Calculated properties

Calculations on β-MgMoO4 (space group C2/m) with r2SCANh yield a lattice constant a of 10.266 Å, a lattice constant b of 9.253 Å, a lattice constant c of 7.022 Å and a cell angle β of 107.11 degrees.
With DFT (PBE), we obtain for Eu (space group Im-3m) a lattice constant a of 4.384 Å.
With vdW-DF2, we obtain for Hf2InC MAX phase (space group P63/mmc) a lattice constant a of 3.395 Å and a lattice constant c of 15.090 Å. Measurements on Hf2InC (P63/mmc) find a = 3.304 Å (powder, X-ray diffraction).
Calculations on sulvanite VCu$_{3}$S$_{4}$ (space group P$\bar{4}$3m) with B3LYP yield a lattice constant a of 5.567 Å. Measurements on it find a = 5.37 Å.
With vdW-DF-cx, we obtain for hexagonal Mo$_{3}$Fe$_{2}$O$_{8}$ (space group P6$_{3}$mc) a lattice constant a of 5.766 Å and a lattice constant c of 9.806 Å. When it is measured, a = 5.782, c = 10.053 Å (kamiokite).
With HSE06+D3, we obtain for SnHf$_{2}$C MAX phase (space group P6$_{3}$/mmc) a lattice constant a of 3.268 Å and a lattice constant c of 14.388 Å. In experiments on it, a = 3.3, c = 14.4 Å.
Calculations on orthorhombic In$_{4}$Ba$_{5}$Te$_{4}$S$_{7}$ (space group Imm2) with r2SCAN+rVV10 yield a lattice constant a of 4.391 Å, a lattice constant b of 39.104 Å and a lattice constant c of 7.361 Å. Experiment gives it a = 4.376, b = 39.11, c = 7.345 Å (293 K, diffraction, on the paper's own axes).
With HSE06+D3, we obtain for rock-salt LaS (space group Fm-3m) a lattice constant a of 5.771 Å. Experiment gives it a = 5.854 Å.
With optB86b-vdW, we obtain for A15 IrCr$_{3}$ a lattice constant a of 4.633 Å. Experimentally, IrCr3 (Pm-3n) has a = 4.678 Å (A15).
With r2SCAN+D3, we obtain for geikielite (TiMgO$_{3}$) a lattice constant a of 5.038 Å and a lattice constant c of 13.812 Å. Experimentally, it has a = 5.055, c = 13.894 Å (ilmenite-type rhombohedral, powder XRD).
Calculations on wurtzite CdSe (space group P63mc) with optB88-vdW yield a lattice constant a of 4.363 Å and a lattice constant c of 7.136 Å. In experiments on it, a = 6.05 Å.
With OFR2, we obtain for MnGeP$_{2}$ chalcopyrite a lattice constant a of 5.506 Å and a lattice constant c of 10.510 Å.
Calculations on tetragonal WSi2 (space group I4/mmm) with optB88-vdW yield a lattice constant a of 3.243 Å and a lattice constant c of 7.882 Å. When it is measured, a = 3.211 Å (tetragonal).
Calculations on ilmenite NaBiO3 (space group R-3) with LAK yield a lattice constant a of 5.626 Å and a lattice constant c of 15.716 Å. When NaBiO3 (R-3) is measured, a = 5.56, c = 16.02 Å (diffraction).
Calculations on rhombohedral PbCs$_{4}$Br$_{6}$ with vdW-DF-cx yield a lattice constant a of 13.603 Å and a lattice constant c of 17.219 Å. In experiments on it, a = 13.73, c = 17.32 Å (trigonal, hexagonal setting, powder X-ray diffraction).
Calculations on vacancy-ordered double perovskite SnCs$_{2}$Br$_{6}$ with BLYP yield a lattice constant a of 11.662 Å. Experiment gives it a = 10.8 Å.